First-principles data

Within LAK, CaHfMoO6 (P312) (remark: doubtful) is found to have a hole mass (harmonic mean over directions) of 4.653 m_e.

Within DFT-r2SCAN, Sn₂S₃Se (Imm2) (-0.75% biaxial strain in the (001) plane) is found to have a longest distance from Sn to its first shell of neighbours of 2.700 Å and a strain normal to the (001) plane of 0.657 %.

Within DFT-PBEsol, GaAl₂Sb₃ (Imm2) is found to have a shear modulus (Hill average) of 29.49 GPa and a Young's modulus (Hill average) of 74.68 GPa.

Be₂NiAgAl₂ (Pm) (at 12 GPa) was studied in PET-MAD-S 1.6 (machine-learned potential), where its volume equals 11.9 Å³ per atom.

B2 YZn was studied in DFT-r2SCAN, where its density of states within about 0.2 eV of the Fermi level equals 0.899 states/eV per atom and its mean Fermi velocity equals 3.883 10⁵ m/s.

Within PET-OMat-S (machine-learned potential), Na2Be3S4 (P-6m2) is found to have a formation energy of -0.96 eV per atom.

In₂Ga₂Se₃Te (Fmm2) was studied in DFT-PBEsol, where its formation energy equals -0.41 eV per atom.

Within PET-OMat-S (machine-learned potential), WSi4C5 (R3m) is found to have a lowest optical phonon at the zone centre (negative if imaginary) of 78.68 cm⁻¹.

TiPt₄Al (F4̄3m) was studied in r2SCAN+rVV10, where its density of states within about 0.2 eV of the Fermi level equals 0.701 states/eV per atom.

Within DFT-PBE, ZrS₂ (P4₂/nmc) is found to have a calculated band gap of 0.78 eV. Experiment gives ZrS2 (1T, P-3m1) a band gap of 1.68 eV.

L12 PdPt₃ was studied in DFT-PBEsol, where its formation energy equals -0.03 eV per atom.

Within DFT-r2SCAN, Cd₂TiSiO₆ (Fm3̄m) is found to have a density of 6.493 g/cm³, a mean distance to the nearest neighbour of 1.956 Å, a lattice constant a of 7.404 Å and a mean distance from the Cd site to its 12 nearest neighbours of 2.619 Å.

rock salt AlSb (Fm3̄m) was studied in DFT-PBEsol, where its formation energy equals 0.04 eV per atom. When AlSb (zincblende, F-43m) is measured, the formation enthalpy is -50.4 kJ/mol (298.15 K).

Within TPSS, C5Si7 (P3m1) is found to have a density of states within about 0.4 eV of the Fermi level of 0.184 states/eV per atom.

Within CHGNet 0.3.0 (machine-learned potential), CoPtNi (Imm2) (-0.75% uniaxial strain along [100]) is found to have an energy relative to the unstrained cell of 0.445 meV/atom and a uniaxial stress, positive in tension of -1.415 GPa.

EuGe2-type CaSi₂ was studied in DFT-r2SCAN, where its density of states within about 0.2 eV of the Fermi level equals 0.152 states/eV per atom.

Within MACE-MPA-0 (machine-learned potential), Li₂CoCl₄ (Cmmm) is found to have a volume of 19.7 Å³ per atom.

Within DFT-r2SCAN, CeHgSn (P63mc) is found to have a net magnetic moment of 0.46 μB per atom.

Within DFT-PBEsol, MgPbSn₂O₆ (P4/mmm) (remark: doubtful) is found to have a hole mass (harmonic mean over directions) of 1.592 m_e.

La₂LuAlO₆ (R3̄) (-1.5% biaxial strain in the (0001) plane) was studied in DFT-PBE, where its lattice constant a equals 5.631 Å, its lattice constant c equals 13.85 Å, its density equals 7.543 g/cm³, its mean distance to the nearest neighbour equals 2.040 Å, its shortest distance from Lu to its first shell of neighbours equals 2.157 Å and its longest distance from Lu to its first shell of neighbours equals 2.157 Å.

Within DFT-r2SCAN, a 2D sheet of SnBi₂Te₄ is found to have an ionization potential of 5.19 eV.

Within DFT-PBEsol, perovskite CsCaCl₃ (+3% biaxial strain in the (110) plane) (remark: without LO-TO splitting) is found to have a highest zone-center phonon frequency of 261 cm⁻¹.

HgZnSe2 (P3m1) was studied in SevenNet-l3i5 (machine-learned potential), where its elastic constant C44 equals 13.62 GPa, its Poisson's ratio (Hill average) equals 0.351, its longitudinal speed of sound in a polycrystal equals 3.275 km/s, its transverse speed of sound in a polycrystal equals 1.568 km/s and its elastic Debye temperature equals 174.7 K.

In₄S₅Se (C2) was studied in PET-OMAD-S (machine-learned potential), where its bulk modulus equals 74 GPa.

CoCu₂Al₃ (Fmm2) (at 5 GPa) was studied in DFT-PBE, where its density of states within about 0.2 eV of the Fermi level equals 0.512 states/eV per atom.

hexagonal diamond Si (P6₃/mmc) (+4.5% biaxial strain in the (0001) plane, other dimensions held) was studied in optB86b-vdW (remark: without LO-TO splitting), where its highest zone-center phonon frequency equals 474 cm⁻¹. Measurements on unstrained Si (4-layer polytype, P63/mmc) find a highest zone-centre phonon of 516 cm⁻¹ (powder, Raman at room temperature).

CSi₂ (P3̄m1) (+1.5% uniaxial strain along [11-20]) was studied in DFT (LDA), where its density of states within about 0.2 eV of the Fermi level equals 0.205 states/eV per atom.

PbGeO₂ (P4/nmm) was studied in r2SCAN+rVV10, where its mean electron effective mass equals 0.37 electron masses.

TlCoTiF7 (Cmcm) was studied in PBE+U, where its lattice constant a equals 6.378 Å, its lattice constant b equals 10.80 Å and its lattice constant c equals 8.101 Å.

A 2D sheet of Ge₂CrMoTe₆ was studied in DFT-PBE, where its ionization potential equals 5.05 eV.

Ge₅Sn₇ (P3m1) was studied in GFN1-xTB (tight binding), where its elastic constant C44 equals 16.26 GPa, its Poisson's ratio (Hill average) equals 0.393, its Vickers hardness (empirical estimate) equals 1.976 GPa, its longitudinal speed of sound in a polycrystal equals 3.651 km/s, its transverse speed of sound in a polycrystal equals 1.532 km/s and its elastic Debye temperature equals 166.7 K.

Pb₂GaNbO₆ (P4/mmm) was studied in DFT-PBE, where its lattice constant a equals 4.017 Å, its lattice constant c equals 8.054 Å, its density equals 8.600 g/cm³ and its mean distance to the nearest neighbour equals 2.132 Å.